Zr3Ir2In3 (P-62m); LDA; near-Fermi-level density of states (DOS, window half-width ≈ 0.2 eV): 0.356 states/eV per atom
CoNiPt2Si2 (R3m); LDA; V/N: 13 Å^3/atom
CsCl-type RuV, +1% biaxial strain in the (110) plane; r2SCAN; V/N: 13 Å^3/atom [observed: unstrained RuV (Pm-3m): volume = 13.50 Å³/atom (diffraction)]
CdS2SeZn2 (C222), +1.5% biaxial strain in the (001) plane; PET-MAD-S 1.6 (machine-learned potential); strain-induced change in total energy: 3.055 meV/atom; half-trace of the in-plane stress tensor (compression negative): 1.602 GPa
AlO3Sc (R3c); MACE-MPA-0 (machine-learned potential); ΔHf: -3.4 eV atom⁻¹
CdInPSe (R3m); PET-MAD-S 1.6 (machine-learned potential); V/N: 27 Å^3/atom
C3Si5 (R3m), +1% uniaxial strain along [0001]; PBEsol; near-Fermi-level density of states (DOS, window half-width ≈ 0.2 eV): 0.231 states/eV per atom; strain-induced change in total energy: 0.879 meV/atom; σ_uniaxial (tensile > 0): 1.557 GPa
Ag5AuIn2 (I4/mmm); WC (remark: doubtful: it includes the strain energy of another functional's geometry); ΔHf: -0.1 eV atom⁻¹